DFT results

tarapacaite (potassium chromate)
functional: BEEF-vdW
theoretical band gap: 2.97 eV

calcium gallate [Pna2_1]
functional: PBE0
theoretical band gap: 5.58 eV

CsGeI3 [R3m], on the r2SCAN+rVV10 structure
functional: HSE06 with spin-orbit coupling
theoretical band gap: 0.96 eV
expt.: band gap 1.6 eV

bismuth telluroiodide [P3m1]
functional: hybrid DFT (HSE06)
lattice constant a: 4.384 Å
unit-cell parameter c: 7.425 Å
expt.: a = 4.31, c = 6.83 Å (CdI2 type (C6))

C15 NbCr2 [Fd-3m]
functional: vdW-DF-cx
spin magnetic moment μS on the niobium atom: 0.00 μB
spin magnetic moment μS on the chromium atom: 0.00 μB

geversite (platinum diantimonide)
functional: DFT (r2SCAN)
P-wave velocity: 4.47 km s⁻¹
shear sound velocity: 2.58 km s⁻¹
θD: 298 K
expt.: Debye temperature 325 K (single crystal, 300 K, calorimetric, approximate, heat capacity)

scheelite-type calcium molybdate
functional: HSEsol
remark: of the electrons alone, at long wavelengths
refractive index (RI): 1.90
optical birefringence: 0.00436
expt.: refractive index 1.97, size of the birefringence 0.011 (powellite, at 589 nm)

B2 IrAl [Pm-3m]
functional: rVV10
V/N: 14.0 Å³ per atom

zinc bromide [I4_1/acd]
functional: DFT (PBEsol)
E_form: -0.86 eV per atom
expt.: formation enthalpy -328 kJ/mol (298 K)

Al2Li3 [R-3m]
functional: DFT (r2SCAN)
lattice constant a: 4.450 Å
unit-cell parameter c: 14.153 Å
expt.: a = 4.482, c = 14.18 Å (powder X-ray diffraction)

P-phase sodium niobate
functional: B3LYP
theoretical lowest direct bandgap: 4.23 eV
expt.: smallest direct gap 4.45 eV (295 K, spectroscopic ellipsometry)

W2BiSmO9 [Pnma]
functional: PBE+U
V/N: 14.6 Å³ per atom
expt.: volume 14.09 Å³/atom (293 K, diffraction)

γ-germanium nitride
functional: revPBE+D3
E_form: -0.05 eV per atom
expt.: Ge3N4 (phase not stated): formation enthalpy -15.1 kcal/mol (298 K)

InLa4SbS9 [P4_12_12]
functional: r2SCAN+rVV10
V/N: 24.9 Å³ per atom
expt.: volume 24.90 Å³/atom (293 K, diffraction)

C15 Ir2Y [Fd-3m]
functional: MS2
lattice constant a: 7.500 Å
expt.: a = 7.526 Å (MgCu2 type (C15))

molybdenum borocarbide [Cmcm]
functional: DFT (PBEsol)
P-wave velocity: 8.32 km s⁻¹
shear sound velocity: 4.78 km s⁻¹
θD: 727 K
expt.: Debye temperature 529 K (orthorhombic, polycrystal, calorimetric, computed per mole of Mo atoms, not per all atoms)

natalyite (VNaSi2O6)
functional: vdW-DF3-opt2
total magnetic moment per atom: 0.20 μ_B/atom

ytterbium hexaboride [Pm-3m]
functional: vdW-DF-cx
V/N: 9.9 Å³ per atom

InCdCsTe3 [C2/c]
functional: r2SCANh
lattice constant a: 12.694 Å
unit cell dimension b: 12.694 Å
unit-cell parameter c: 24.702 Å
∠(a, c): 97.36 degrees

B1 potassium bromide
functional: vdW-DF2
zone-center TO phonon frequency: 116 cm-1
expt.: zone-centre TO phonon 114 cm⁻¹

Cu4KAsS4 [P2_1], with r2SCAN cell and atomic positions
functional: PBE0
theoretical band gap: 2.94 eV

ZnWO4 [P2/c], on the r2SCAN structure
functional: r2SCAN with independent particles and HSE06's gap
clamped-ion dielectric permittivity ε(∞): 4.92

hauerite (MnS2) [Pa-3]
functional: r2SCAN0
remark: in its own antiferromagnetic order
total magnetic moment per atom: 0.00 μ_B/atom

orthorhombic potassium thioantimonate
functional: r2SCAN+rVV10
binding energy per atom relative to free atoms: 3.31 eV per atom

rock-salt strontium sulfide [Fm-3m]
functional: rev-vdW-DF2
V/N: 27.1 Å³ per atom
expt.: volume 27.14 Å³/atom (diffraction)

iridium diselenide [Pnma]
functional: DFT (r2SCAN)
E_form: -0.41 eV per atom

AuSc [Pm-3m]
functional: HSE06+D3
E_form: -0.86 eV per atom
expt.: formation enthalpy -152 kJ/mol, or -0.789 eV/atom

C15 Zn2Zr [Fd-3m]
functional: rev-vdW-DF2
P-wave velocity: 5.06 km s⁻¹
shear sound velocity: 2.84 km s⁻¹
θD: 370 K
expt.: Debye temperature 327 K (cubic Laves, MgCu2 type, calorimetric, low-temperature heat capacity)

Zn2CaP2 [P-3m1]
functional: rev-vdW-DF2
lattice constant a: 4.019 Å
unit-cell parameter c: 6.774 Å
expt.: a = 4.038, c = 6.836 Å (trigonal P-3m1 Zintl phase, powder X-ray diffraction refinement)

gamma'-MoBi2O6
functional: DFT (PBEsol)
lattice constant a: 17.153 Å
unit cell dimension b: 22.414 Å
unit-cell parameter c: 5.554 Å
∠(a, c): 90.44 degrees

1T-zirconium disulfide
functional: SCAN
remark: without LO-TO splitting
maximum zone-center phonon frequency (no LO-TO splitting): 327 cm-1
expt.: highest zone-centre phonon 332.7 cm⁻¹ (1T trigonal (phase I), powder, Raman scattering)

CsTa3O6(SeO3)2 [P-3m1]
functional: r2SCAN0
theoretical band gap: 5.36 eV